Compound; Symmetry; Case; expt.; Functional; Remark; Result
Ca2FeNbO6; P4/mmm; -; -; WC; -; magnetization M 0.36 μ_B/atom
SrSe; Fm-3m; +1.2% shear deformation between [001] and [110]; unstrained SrSe (NaCl type, Fm-3m): optical gap = 3.73 eV (300 K, absorption edge); GW (G0W0 from PBE); -; theoretical VBM–CBM gap 3.35 eV
ordered GaSe0.5S0.5; R3m; -; GaSe0.5S0.5 (alloy, layered hexagonal, P63/mmc): highest zone-centre phonon = 340 cm⁻¹ (Raman spectroscopy); PBE+D3(BJ); without LO-TO splitting; highest phonon wavenumber at q = 0 (without LO–TO splitting) 339 1/cm
ordered MnSi0.25Ge0.75; R3; -; -; PET-OMat-S (machine-learned potential); without LO-TO splitting; highest phonon wavenumber at q = 0 (without LO–TO splitting) 378 1/cm
fluorite HfO2; -; -; HfO2 (monoclinic, P21/c): band gap = 5.7 eV; HSE06@PBE; -; theoretical VBM–CBM gap 5.50 eV
Sr2ScNbO6; P4/mmm; -; -; PBE; doubtful; mh* (harmonic average over directions) 1.488 m_0
InCuH2O2; C2; pressurized to 4 GPa; -; PBEsol; -; average volume per atom 10.4 Å^3/atom
V2Mn12P7; P-6; -; -; PBE; -; magnetization M 0.67 μ_B/atom
Y2HfZrO7; Cm; -; -; MACE-MPA-0 (machine-learned potential); without LO-TO splitting; highest phonon wavenumber at q = 0 (without LO–TO splitting) 784 1/cm
BNbC2; P6_3mc; same cell size and shape as BVC2; -; PBEsol; -; "⟨dNN⟩ 1.737 angstrom; avg. NN distance at the Nb site (4 neighbors) 2.063 angstrom"
Sc2InAlO6; R3; -; -; mBJ; doubtful; mh* (harmonic average over directions) 2.215 m_0
ordered MoS1.5Te0.5; P3m1; under uniaxial strain of -1% in the [11-20] direction; -; rVV10; -; average volume per atom 20.2 Å^3/atom